MACE-MPA-0 (machine-learned potential) predicts that LiInS2 (space group Pna21) (+1.5% shear strain between [100] and [010]) (remark: without LO-TO splitting) has a top optical phonon of 371 cm⁻¹. Measurements on LiInS2 (Pna21) find a highest zone-centre phonon of 400 cm⁻¹ (at room temperature, by infrared reflectivity, on a single crystal).
SevenNet-l3i5 (machine-learned potential) gives HfZr2TiN4 (space group Pmm2) (remark: without LO-TO splitting) a top optical phonon of 538 cm⁻¹.
rVV10 predicts that boron phosphide (space group Fmm2) has a density of 2.055 g/cm³, a mean distance to the nearest neighbour of 1.856 Å, a lattice constant a of 3.219 Å, a lattice constant b of 7.539 Å, a lattice constant c of 5.565 Å and a mean distance from the P site to its 3 nearest neighbours of 1.857 Å. In the lab, BP (cubic, F-43m) shows a density of 2.97 g/cm³.
GGA-PBE predicts that IrRh2 (space group P-3m1) has a volume of 14.2 Å³ per atom.
SCAN predicts that HfTiS4 (space group Pc) (remark: doubtful: it includes the strain energy of another functional's geometry) has an energy of formation of -1.52 eV per atom.
GGA-PBE predicts that Sn2ZrTiO6 (space group Amm2) (remark: without LO-TO splitting) has a top optical phonon of 826 cm⁻¹.
GGA-PBEsol predicts that Sn3Ge2Si (space group P3m1) (remark: doubtful: it includes the strain energy of another functional's geometry) has an energy of formation of 0.08 eV per atom.
MACE-MPA-0 (machine-learned potential) gives BaNi2AsSb (space group I4mm) a volume of 22.0 Å³ per atom.
GGA-PBEsol gives CaZn2Ga2 (space group P4/nmm) (remark: doubtful: it includes the strain energy of another functional's geometry) an energy of formation of -0.35 eV per atom.
WC predicts that W3MoO12 (space group P4mm) (remark: doubtful: it includes the strain energy of another functional's geometry) has an energy of formation of -2.14 eV per atom.
GGA-PBE gives CsCl-type LaZn (space group Pm-3m) an elastic constant C44 of 35.42 GPa, a Poisson's ratio (Hill average) of 0.264, a longitudinal speed of sound in a polycrystal of 3.591 km/s, a transverse speed of sound in a polycrystal of 2.032 km/s and an elastic Debye temperature of 225.1 K.
GGA-PBEsol gives WTa5Cr2N8 (space group C2/m) a volume of 9.9 Å³ per atom.